{"formula": "SnRh", "sg": "Pnma, orthorhombic", "xc": "r²SCAN", "heat of formation [eV/atom]": -0.49}
{"formula": "Ti2LaKO6", "sg": "Cmcm, orthorhombic", "xc": "r²SCAN", "heat of formation [eV/atom]": -3.31}
{"formula": "B2AsP", "sg": "Pna21", "xc": "r2SCAN+rVV10", "heat of formation [eV/atom]": -0.29}
{"formula": "Nb2CSe2", "sg": "P-3m1, trigonal", "xc": "r2SCAN+rVV10", "heat of formation [eV/atom]": -0.92}
{"formula": "TaMoBeB", "sg": "Amm2", "xc": "r²SCAN", "heat of formation [eV/atom]": -0.59}
{"formula": "AlIr2Y2", "sg": "C2/c, monoclinic", "xc": "r²SCAN", "heat of formation [eV/atom]": -0.99}
{"formula": "SrHI", "sg": "P4/nmm, tetragonal", "xc": "r²SCAN", "heat of formation [eV/atom]": -1.37}
{"formula": "TlSnCl3", "sg": "Pnma", "xc": "r2SCAN+rVV10", "heat of formation [eV/atom]": -1.20}
{"formula": "CdPd5Se", "sg": "P4/mmm, tetragonal", "xc": "r²SCAN", "heat of formation [eV/atom]": -0.32}
{"formula": "GaO2H", "sg": "P2_1/c, monoclinic", "experiment": "GaO2H (Pnma): formation enthalpy -705.1 kJ/mol (powder, from solubility measurements and heat-capacity entropy)", "xc": "r²SCAN", "heat of formation [eV/atom]": -1.69}
{"formula": "Ca11Te9Br4", "sg": "C2/m, monoclinic", "xc": "r2SCAN+rVV10", "heat of formation [eV/atom]": -1.99}
{"formula": "K3BiS3", "sg": "P213", "xc": "r2SCAN+rVV10", "heat of formation [eV/atom]": -1.15}
{"formula": "IrTh2N3", "sg": "Immm, orthorhombic", "case": "NM calculation", "xc": "r2SCAN+rVV10", "heat of formation [eV/atom]": -1.45}
{"formula": "Nd2TeS2", "sg": "P-3m1", "xc": "r2SCAN+rVV10", "heat of formation [eV/atom]": -2.19}
{"formula": "PdRuZr2P2", "sg": "P2_1/m, monoclinic", "xc": "r²SCAN", "heat of formation [eV/atom]": -1.23}
{"formula": "PdMgBa", "sg": "P4/nmm, tetragonal", "xc": "r²SCAN", "heat of formation [eV/atom]": -0.50}
{"formula": "ScNaSe2", "sg": "R-3m, rhombohedral", "xc": "r²SCAN", "heat of formation [eV/atom]": -1.84}
{"formula": "Co2ThGeAs", "sg": "I4mm, tetragonal", "xc": "r²SCAN", "heat of formation [eV/atom]": -0.66}
{"formula": "CoVB3", "sg": "Cmcm, orthorhombic", "xc": "r²SCAN", "heat of formation [eV/atom]": -0.60}
{"formula": "Pb2Rb2O3", "sg": "I2_13, cubic", "xc": "r²SCAN", "heat of formation [eV/atom]": -1.40}
{"formula": "Fe4SrKAs4", "sg": "P4/mmm, tetragonal", "xc": "r²SCAN", "heat of formation [eV/atom]": -0.50}
{"formula": "RhLaAs", "sg": "P6_3/mmc, hexagonal", "xc": "r²SCAN", "heat of formation [eV/atom]": -1.26}
{"formula": "BaRaO2", "sg": "Fd-3m, cubic", "xc": "r²SCAN", "heat of formation [eV/atom]": -2.64}
{"formula": "ZnNbB", "sg": "Cmcm, orthorhombic", "xc": "r²SCAN", "heat of formation [eV/atom]": -0.42}